Relaxed structures from a DFT study of Ca on Ti's site in SrTiO3 (Pm-3m)

They can include metastable forms and reference structures, such as a clean host or a free molecule. Learned potentials proposed many of the starting structures, and made any amorphous part.

A periodic cell (CaO36Sr12Ti11, charge -1, net moment 1 μB), relaxed in DD-RSH-CAM:
60
Lattice="3.9067 7.8133 3.9067 3.9067 3.9067 -7.8133 -3.9067 7.8133 -3.9067" pbc="T T T"
O -0.014 9.845 -9.782
Ca 1.954 13.655 -9.69
Sr 0.018 7.816 -7.821
O 1.962 9.872 -7.823
Sr -0.059 11.63 -7.824
O 1.92 13.101 -7.53
O 2.052 15.609 -6.13
O 2.087 7.825 -5.979
O 0.014 9.638 -5.952
O -0.038 6.052 -5.887
Ti 1.975 9.663 -5.885
O 3.872 9.96 -5.884
O 3.714 5.641 -5.839
Ti 1.942 5.81 -5.834
Ti -1.941 9.748 -5.845
Ti 5.866 9.767 -5.816
O 3.907 13.616 -5.839
Ti 5.865 13.679 -5.826
Ti 1.96 13.784 -5.801
O 5.761 15.587 -5.754
O -2.075 7.822 -5.739
O 1.806 11.752 -5.73
O 5.654 8.002 -5.603
O -1.908 9.99 -4.07
O 1.948 9.723 -3.983
O 1.937 17.418 -3.98
Sr -0.002 3.894 -3.852
O 1.879 6.017 -3.909
Sr -3.889 7.811 -3.908
Sr 0.015 7.816 -3.923
Sr 3.816 7.843 -3.854
O 5.885 10.031 -3.91
Sr -0.017 11.738 -3.874
Sr 3.935 11.728 -3.916
O 5.831 13.548 -3.912
O 1.935 13.809 -3.913
O 2.087 3.935 -2.156
O -1.788 7.611 -2.218
O 2.166 11.757 -2.108
O 0.004 2.066 -1.956
O 3.942 9.604 -2.022
Ti 5.835 9.797 -1.964
O -0.001 13.572 -1.962
O 0.015 5.674 -1.921
Ti 1.966 5.845 -1.947
Ti -1.92 5.859 -1.943
O 3.875 6.04 -1.917
O 1.819 7.838 -1.891
Ti 1.955 9.792 -1.917
O 0.184 10.028 -1.915
Ti 1.988 13.657 -1.925
O 5.641 11.706 -1.804
Sr 0.034 3.892 -0.015
O 1.942 5.746 -0.013
Sr 0.074 7.77 0.029
Sr 3.882 7.837 0.04
O 2.03 9.893 -0.015
Sr 0.085 11.774 0.022
O 1.96 13.461 -0.042
O 2.043 7.866 1.804

A periodic cell (CaO36Sr12Ti11, charge -1, net moment 1 μB), relaxed in DD-RSH-CAM:
60
Lattice="3.9067 7.8133 3.9067 3.9067 3.9067 -7.8133 -3.9067 7.8133 -3.9067" pbc="T T T"
O 0.012 9.867 -9.775
Ca 1.87 13.663 -9.766
O 1.977 9.853 -7.791
Sr 0.015 11.632 -7.765
O 1.937 13.466 -7.619
O 2.222 7.816 -5.954
O 2.072 15.631 -5.981
Ti 1.896 5.986 -5.869
O 0.063 9.607 -5.876
Ti -1.985 9.75 -5.872
Ti 5.804 9.776 -5.863
O 3.901 10.049 -5.875
Ti 5.832 13.682 -5.863
O 3.618 5.31 -5.825
O 0.005 6.033 -5.839
O -2.069 7.824 -5.752
Ti 1.962 9.801 -5.848
Ti 1.926 13.621 -5.848
O 3.913 13.558 -5.829
O 5.763 15.597 -5.766
O 1.82 3.952 -5.727
O 5.596 8.009 -5.672
O 1.795 11.704 -5.645
O -1.969 9.99 -4.098
O 2.02 17.47 -3.951
O 1.922 6.08 -3.882
Sr -0.007 7.847 -3.912
O 2.036 9.623 -3.915
O 5.88 9.955 -3.878
Sr -0.049 11.739 -3.91
Sr 3.908 11.731 -3.926
O 5.832 13.634 -3.906
O 1.974 13.814 -3.86
Sr 3.901 15.627 -3.929
Sr 3.869 7.854 -3.816
O 2.118 3.947 -2.144
O -1.702 7.621 -2.107
O 2.143 11.756 -2.08
O 0.015 2.085 -2.024
Ti 1.95 5.849 -1.985
Ti -1.951 5.864 -1.984
Ti 5.883 9.658 -1.964
Ti 1.935 9.786 -1.952
O 0.16 9.985 -1.989
O 0.009 13.564 -1.957
Ti 1.932 13.654 -1.97
O 0.045 5.666 -1.946
O 3.905 5.998 -1.881
O 3.99 9.733 -1.933
O 1.889 7.845 -1.83
Sr -0.007 3.959 -0.092
O 1.938 5.785 0.006
Sr 0.016 7.813 -0.028
Sr 3.877 7.814 0.018
O 1.956 9.898 -0.001
Sr 0.013 11.717 -0.022
Sr 3.87 11.712 0.03
O 1.946 13.501 -0.016
O 2.105 7.876 1.868
Sr 3.87 7.771 3.844
